Computed values

* Y4CoNi3Sn2 in Cm, -1.5% biaxial strain in the (010) plane: PBEsol atomic volume 19 Å^3/atom
* MgScS2 in R-3m: mBEEF atomic volume 18 Å^3/atom
* VPd2 in Immm, -2% biaxial strain in the (010) plane: r2SCAN atomic volume 14 Å^3/atom; vs measured: unstrained VPd2 (Immm): volume = 14.18 Å³/atom (diffraction)
* MnCu5Al in P4/mmm: r2SCAN (remark: not the ground state) atomic volume 13 Å^3/atom
* BaF2 in P63/mmc, at 4 GPa: PET-MAD-S 1.6 (machine-learned potential) atomic volume 16 Å^3/atom; vs measured: BaF2 (Fm-3m) at ambient pressure: volume = 19.86 Å³/atom (diffraction)
* SrMoNO2 in P4/mmm: PET-OMAD-S (machine-learned potential) atomic volume 12 Å^3/atom
* titanium dioxide (TiO2) in P6_3/mmc: PBEsol atomic volume 24 Å^3/atom; vs measured: TiO2 (P42/mnm): volume = 10.41 Å³/atom (diffraction)
* TaTi2S2Se4 in P3m1: r2SCAN+D3(BJ) atomic volume 22 Å^3/atom
* platinum disulfide (PtS2) in R-3m, at 4 GPa: vdW-DF2 atomic volume 22 Å^3/atom; vs measured: PtS2 (P-3m1) at ambient pressure: volume = 18.26 Å³/atom (diffraction)
* VFeCoNi in Pmmm: LDA atomic volume 10 Å^3/atom
* barium zirconate (BaZrO3) in P2_1/m: HSE06 atomic volume 22 Å^3/atom; vs measured: BaZrO3 (Pm-3m): volume = 14.73 Å³/atom (diffraction)
* Zn6TiO8 in Fm-3m: rigid-ion Morse (force field) atomic volume 10 Å^3/atom
* ordered Ga0.75Al0.125In0.125As0.875Sb0.125 in Cm, -0.5% uniaxial strain along [001]: PBEsol atomic volume 24 Å^3/atom
* Ba2GeSe4 in P2_1/m: r2SCAN atomic volume 32 Å^3/atom; vs measured: volume = 30.72 Å³/atom (diffraction)
* Au2MoO4 in Fd-3m: HSE06 atomic volume 15 Å^3/atom
* B4NAsSb2 in Amm2: PBEsol atomic volume 14 Å^3/atom
* SbB4P5 in R3m: GFN1-xTB (tight binding) atomic volume 14 Å^3/atom
* ordered In0.25Ga0.75P0.5As0.5 in Cm: PBEsol atomic volume 23 Å^3/atom
* lutetium polonide (LuPo) in Fm-3m: PBEsol atomic volume 29 Å^3/atom; vs measured: volume = 29.20 Å³/atom (diffraction)
* Ti4CN3 in Cmmm, +1.6% uniaxial strain along [010]: PBEsol atomic volume 10 Å^3/atom
* AuAlSe2 in R-3m: rev-vdW-DF2 atomic volume 23 Å^3/atom
* ordered Ge0.75Si0.25 in Imm2: OFR2 atomic volume 22 Å^3/atom
* ilmenite-type zinc metastannate: PBEsol+D3 atomic volume 11 Å^3/atom
* Nb4Mo3Ni2 in P-3m1, -2.25% uniaxial strain along [1-100]: r2SCAN atomic volume 16 Å^3/atom
* In3VO7 in R3m: HSE06 atomic volume 15 Å^3/atom
* CaLaSe2 in P4/mmm, -1.5% biaxial strain in the (001) plane: PET-MAD-S 1.6 (machine-learned potential) atomic volume 27 Å^3/atom
* MnNiCu5 in Cm: r2SCAN (remark: not the ground state) atomic volume 12 Å^3/atom
* LaLu3As4 in Cmmm: r2SCAN atomic volume 25 Å^3/atom
* Cd7S5SeTe in R3m, at 3 GPa: PBEsol atomic volume 20 Å^3/atom
* MgSn3S2Se2 in R-3m: PBEsol atomic volume 24 Å^3/atom
* PdAuSn in F-43m: AM05 atomic volume 20 Å^3/atom
* Co2RuAl4 in R3m: PBEsol atomic volume 13 Å^3/atom